According to HSE, delafossite CuInO₂ (No. 166) (strained +2.25% in shear between [0001] and [11-20]) has a calculated Eg of 1.70 eV.
At the HSE level, rhombohedral IrGa (No. 166) shows a calculated Eg of 0.00 eV.
At the HSE level, MgZnSSe (P2/m) shows a volume of 18.3 Å^3/atom.
At the HSE level, TiSn2O6 (P-31c) (remark: doubtful: it includes the strain energy of another functional's geometry) shows a total energy minus that of the P-31m configuration in which 67% of pairs are unlike of -60.31 meV per atom.
At the rVV10 level, triclinic C₆H₄ClN₃ (No. 2) (at a pressure of 1.5 GPa) shows a volume of 9.7 Å^3/atom. In experiments on C6H4ClN3 (P-1) at ambient pressure, the volume is 10.63 Å³/atom (100 K, diffraction).
At the r²SCAN level, orthorhombic Ru₃Ir (No. 71) shows a ρ of 14.35 g/cm3, a mean NN distance of 2.562 Å, a unit-cell parameter a of 2.695 Å, a b-axis lattice constant of 4.510 Å, a c lattice constant of 9.434 Å and an average distance from the Ru site to its first coordination shell of 2.794 Å.
According to HSE06+D3(BJ), ScSe5 (Cmcm) has a density of states within about 0.4 eV of the Fermi energy of 0.221 states/eV per atom.
According to MS-B86bl, tetragonal Fe₇Pt₂Co₅ (No. 123) (at a pressure of 12 GPa) has a net spin moment of 2.08 μB per atom.
At the PET-OMat-S (machine-learned potential) level, rhombohedral Sb₆WO₁₂ (No. 148) shows a minimum optical phonon frequency ω_min at the Γ point (imaginary modes negative) of 57.34 cm^-1.
At the GGA-PBEsol level, trigonal NaPb₃Ta₂O₉ (No. 164) (remark: without LO-TO splitting) shows an ω_max(Γ) of 833 cm^-1.
According to GGA-PBEsol, tetragonal La₁₂Zn₃Al (No. 123) has a volume of 28.6 Å^3/atom.
According to rev-vdW-DF2, Hf2TaSe6 (R-3) (+1.6% biaxial strain in the (0001) plane) has a volume of 24.2 Å^3/atom.
At the HSE level, monoclinic MgAl₂Se₂S₂ (No. 5) shows a volume of 23.5 Å^3/atom.
According to r²SCAN+rVV10, tetragonal GeSn₂Zn₃O₆ (No. 99) has a mh* (harmonic average over directions) of 0.868 m₀.
According to GGA-PBEsol, LiMg3Hf4Co6 (Pm) has a heat of formation of -0.02 eV per atom.
At the r²SCAN+D3(BJ) level, hexagonal ordered InSe₀.₅S₀.₅ (No. 187) (-1% (0001) biaxial strain) shows a volume of 27.7 Å^3/atom.
According to DFT-LDA, orthorhombic Zr₂NbB₄ (No. 71) has a density of states within about 0.2 eV of the Fermi energy of 0.387 states/eV per atom.
At the vdW-DF3-opt2 level, cubic K₂LiGaF₆ (No. 225) (at a pressure of 2.5 GPa) shows a volume of 12.1 Å^3/atom.
At the MACE-MPA-0 (machine-learned potential) level, hexagonal MoIr₂ (No. 191) shows a volume of 15.0 Å^3/atom.
At the HSE level, Ca2TaPt4Si3 (P-4m2) shows a minimum optical phonon frequency ω_min at the Γ point (imaginary modes negative) of 62.11 cm^-1.
At the GGA-PBEsol level, tetragonal RhPt₅Ru₄ (No. 123) shows a heat of formation of 0.05 eV per atom.
According to r²SCAN+D3(BJ), monoclinic C₂₂H₁₄N₂ (No. 14) has an electron effective mass m* of 1.48 m₀.
According to rVV10, bromoform (CHBr₃) (No. 173) (at a pressure of 1.5 GPa) has a volume of 21.2 Å^3/atom.
According to HSE, orthorhombic Ce₂Li₂O₂TeS (No. 74) has a highest spin magnetic moment among all atomic sites of 0.964 μ_B.
At the GGA-PBEsol level, tetragonal Pb₃Ge₇ (No. 119) shows a density of states within about 0.2 eV of the Fermi energy of 0.409 states/eV per atom.
According to SevenNet-l3i5 (machine-learned potential), PtPdNi2SiGe3 (Pm) has a volume of 14.9 Å^3/atom.
According to GGA-PBEsol, tetragonal PtMn (No. 123) (remark: doubtful: the run may have ended in a false, metastable or unconverged electronic or spin state) has a unit-cell parameter a of 2.741 Å, a c lattice constant of 3.714 Å, a ρ of 14.88 g/cm3 and a mean NN distance of 2.684 Å. As measured, PtMn (P4/mmm) has a = 2.83, c = 3.66 Å (diffraction).
At the HSE level, La3YLu2O9 (P3m1) (-3% biaxial strain in the (10-10) plane) shows a calculated Eg of 5.17 eV.
At the r²SCAN level, monoclinic Pd₄Cu₃Sn₂ (No. 12) shows a unit-cell parameter a of 8.264 Å, a b-axis lattice constant of 4.077 Å, a c lattice constant of 8.199 Å, a ρ of 10.52 g/cm3, a mean NN distance of 2.649 Å and a β (conventional cell) of 102.5 deg.
At the GGA-PBEsol level, monoclinic VNbO₄ (No. 11) (strained +4.5% in shear between [001] and [100]) shows a density of states within about 0.4 eV of the Fermi energy of 0.337 states/eV per atom, a spin polarization P close to the Fermi level of 66.77 %, a highest spin magnetic moment among all atomic sites of 1.524 μ_B, an E(ε) − E(0) of 2.332 meV per atom and a τ of 0.956 GPa.
At the r²SCAN level, orthorhombic YSi₃ (No. 63) (at a pressure of 2 GPa) shows a volume of 18.6 Å^3/atom.
At the r²SCAN level, ZnAt2 (I-42d) shows a Debye characteristic temperature from elastic data of 92.65 K.